revPBE gives an isolated sheet of niobium(IV) telluride a density of states within about 0.2 eV of the Fermi energy of 0.720 states/eV per atom.
TPSS predicts that LaCa7 (P-6m2) (-3% biaxial strain in (0001), no Poisson relaxation) has a density of states within about 0.2 eV of the Fermi energy of 1.445 states/eV per atom.
DFT-PBE gives TiSnPb2O6 (R3m) a hole effective mass (harmonic mean over directions) of 0.881 m_0.
TPSS gives MoSi3C4 (P3m1) a calculated band-gap energy of 0.00 eV.
DFT-PBEsol gives Ge3Si3N8 (P-6) (under biaxial strain of +0.8% in the (0001) plane) an atomic volume of 11.5 Å3/atom.
PW91 gives NbTaN2 (Imm2) (under biaxial strain of -1% in the (100) plane) a calculated band-gap energy of 0.00 eV.
DFT-PBEsol predicts that Al2GaScN4 (P3m1) has a calculated band-gap energy of 2.90 eV.
DFT-PBE gives CoTi (Pm-3m) (remark: not the ground state) a c12 of 118.2 GPa, a c44 of 68.38 GPa, a maximum local spin moment of 0.986 μ_B, a Poisson's ratio νH in the Hill approximation of 0.316, a polycrystalline longitudinal elastic wave velocity vl of 6.221 km s⁻¹ and a transverse sound velocity vt of the polycrystalline aggregate of 3.226 km s⁻¹. Measurements on CoTi (Pm-3m) find a C12 of 129 GPa (rectangular parallelepiped resonance) and a C44 of 68 GPa (rectangular parallelepiped resonance).
DFT-r2SCAN gives Co2Ti2GeSi (P-6) an atomic volume of 13.1 Å3/atom.
DFT-PBEsol predicts that an isolated sheet of Pt2SSe3 (remark: doubtful) has an electron affinity χ of 4.25 eV.
DFT-PBEsol gives Cs2SBr3I3 (R3m) a volumetric mass density of 4.659 g/cm^3, a mean nearest-neighbour distance of 2.876 angstrom, a length of lattice vector a of 7.763 angstrom, a c-axis length of 18.81 angstrom and an average S-site bond length (6 nearest neighbors) of 2.609 angstrom.
PW91 predicts that TlAlH4 (I4/mcm) (remark: doubtful: so small a gap may close between the k-points) has a calculated band-gap energy of 0.06 eV.
PBE+D3(BJ) predicts that Ga2SeS (P-6m2) (33% unlike-species pairs, P-6m2 ordering) has a calculated band-gap energy of 0.99 eV.
PET-MAD-S 1.6 (machine-learned potential) gives SnNiRuSi (Pmn2_1) (under biaxial strain of +2.4% in the (100) plane) a total energy per atom referenced to zero strain of 10.51 meV per atom and an avg. in-plane stress (+ = tension) of 4.143 GPa.
SCAN predicts that TaTi (Pm-3m) (remark: doubtful: it includes the strain energy of another functional's geometry) has an energy per atom referenced to the P-3m1 structure of -40.86 meV per atom.
HSE06@PBE predicts that Ga3InSe3S (P3m1) (under biaxial strain of +1% in the (0001) plane) has a calculated Eg (direct) of 1.175 eV.
DFT-PBEsol gives zirconium disilicide (Fddd) (under biaxial strain of -3% in the (001) plane) a length of lattice vector a of 4.911 angstrom, a lattice parameter b of 8.331 angstrom, a c-axis length of 9.020 angstrom, a volumetric mass density of 5.306 g/cm^3, a mean nearest-neighbour distance of 2.635 angstrom and a shortest center-to-vertex distance in the Zr coordination polyhedron of 2.683 angstrom. As measured, unstrained ZrSi2 (orthorhombic, Cmcm) has a density of 4.88 g/cm³ (theoretical density).
DFT-PBE gives InKTe2 (I4/mcm) an electron effective mass m* of 0.29 m_0.
DFT-PBE gives LiNbO3-type zinc tin trioxide (R3c) an energy per atom referenced to the R32 structure of -18.66 meV per atom.
DFT-PBE predicts that LiNaSb2F12 (R-3m) has an atomic volume of 17.3 Å3/atom.
PW91 gives ThCr2Si2-type Rh2BaAs2 an atomic volume of 21.9 Å3/atom.
HSE06+D3(BJ) predicts that an isolated sheet of SnCdCl6 has a calculated Eg (direct) of 4.335 eV.
DFT-PBEsol gives an isolated sheet of ScGe2SbS5 (-2% equibiaxial in-plane strain) (remark: doubtful) an electron affinity χ of 5.62 eV.
PBEsol0 gives yttrium oxide chloride (Cmme) (in the unit cell of NdOCl) a calculated band-gap energy of 7.28 eV.